C6N4 (Pm-3m, #221); PET-OMat-S+D3(BJ) (machine-learned potential); volume: 6.5 Å³/atom
IrMn4Ta5 (P4/mmm, #123); SOGGA; calculated band gap: 0.00 eV
Sr2CuO2I (R-3m), -2.4% biaxial strain in the (0001) plane; LDA; volume: 21.9 Å³/atom
C4H4I2HgN2 (C2/c); LDA; hole mass (harmonic mean over directions): 0.709 m_e
C22H18N2O2S4 (P21/c, #14); HSE06+D3(BJ) (remark: without LO-TO splitting); highest zone-center phonon: 3219 cm-1
Al3Fe2Pt (P4/mmm, #123), uniaxial strain ε = +1% along [100]; GGA-PBEsol; magnetic moment: 0.09 μB/atom
V4W5 (I4/mmm, #139); PET-OMat-S (machine-learned potential); elastic constant C44: 62.16 GPa; Poisson's ratio (Hill average): 0.362; longitudinal speed of sound in a polycrystal: 4.927 km/s; transverse speed of sound in a polycrystal: 2.293 km/s; elastic Debye temperature: 312.4 K
PtSe6TiZr (Cm, #8); r2SCAN+rVV10; hole mass (harmonic mean over directions): 0.713 m_e
BaS5Sr4 (I4/m, #87); TPSSh; calculated smallest direct gap: 3.273 eV
As3GeZr2 (P-4m2, #115); GGA-PBEsol; formation energy: -0.88 eV/atom
Sb2AlPAs2 (P3m1), at 3 GPa; r²SCAN; density: 4.593 g/cm³; mean distance to the nearest neighbour: 2.517 Å; mean distance from the Sb site to its 4 nearest neighbours: 2.823 Å
VTe2 (P-6m2); mBEEF (remark: doubtful: it includes the strain energy of another functional's geometry); formation energy: -0.39 eV/atom
Na3O4P (Pnma, #62); LDA; calculated smallest direct gap: 3.741 eV
Hg3S6Se2Zn5 (P3m1, #156); r²SCAN; volume: 22.6 Å³/atom
CoNi3Pt4 (I4/mmm, #139); r²SCAN; formation energy: -0.14 eV/atom
CO2 (R-3m), at 1 GPa; mTASK; median energy of the optical transitions: 11.50 eV
beta-acetonitrile (C2H3N), pressurized to 1 GPa; HSE06+D3; longest distance from N to its first shell of neighbours: 1.154 Å; change in volume: -7.720 %
Se7Y2Zr2 (C2/m, #12); HSE; density: 4.256 g/cm³; mean distance to the nearest neighbour: 2.602 Å; lattice constant a: 8.353 Å; lattice constant b: 12.24 Å; lattice constant c: 7.019 Å; β of the conventional cell: 97.04 °
Hg3S4Sn (Pm-3m, #221); PET-MAD-S 1.6 (machine-learned potential); formation energy: -0.20 eV/atom
Cr2AuSe4 (Fd-3m); HSE; magnetic moment: 0.77 μB/atom
RuTa4W3 (Pmmm, #47); GGA-PBEsol; density of states within about 0.4 eV of the Fermi level: 0.504 states/eV per atom
Bi3Mo4N12Y (C2, #5); optB88-vdW (remark: doubtful: it includes the strain energy of another functional's geometry); formation energy: -0.46 eV/atom
C5FeO5 (C2/c, #15), pressurized to 1.5 GPa; r2SCAN+rVV10; volume: 13.4 Å³/atom [experiment: C5FeO5 (C2/c) at ambient pressure: volume 16.01 Å³/atom (diffraction)]
AgCu3V6 (Amm2, #38); r²SCAN; calculated band gap: 0.00 eV